Calculated properties

## FeNi₃ (space group I4/mmm, #139), +1.5% uniaxial strain along [110], other dimensions held
DFT-PBE results
net magnetization: 1.15 μ_B/atom
expt.: unstrained FeNi3 (Pm-3m): saturation moment per atom = 1.183 μB (magnetic induction)

## Pd₂GeBi (space group Cm, #8), at 7.5 GPa
DFT-PBE results
first-shell Ge bond distance (max.): 2.930 Å
ΔV/V0: -6.229 %

## antiperovskite Fe3GaN (space group Pm-3m)
DFT-PBEsol results
net magnetization: 1.01 μ_B/atom

## GaB₂N₂P (space group P3m1, #156)
PET-OMAD-S (machine-learned potential) results
C44: 124.8 GPa
Voigt-Reuss-Hill Poisson ratio ν_VRH: 0.268
empirical-model Hv: 16.79 GPa
longitudinal sound speed in the polycrystalline material: 9.036 km s⁻¹
polycrystalline transverse sound velocity: 5.085 km s⁻¹
Debye temperature from elastic constants: 790.5 K

## GeF2 (space group P212121), +1% biaxial strain in the (100) plane
DFT-PBE results
me*: 1.17 m0

## rhombohedral perovskite NbKO₃
DFT (LDA) results
enthalpy of formation: -2.90 eV/atom
expt.: NbKO3 (orthorhombic perovskite, Amm2): formation enthalpy = -1336 kJ/mol (powder, 298 K, oxide melt solution calorimetry with thermochemical cycle)

## PbCdPt (space group P-43m, #215)
RPBE results
enthalpy of formation: -0.19 eV/atom

## wurtzite InN, -1.5% uniaxial strain along [0001]
DFT-HSE06 results
remark: doubtful: the step to a band edge, which was taken from another method's bands, may not hold here
calculated band gap: 0.41 eV
expt.: unstrained InN (P63mc): band gap = 0.7 eV (300 K, direct)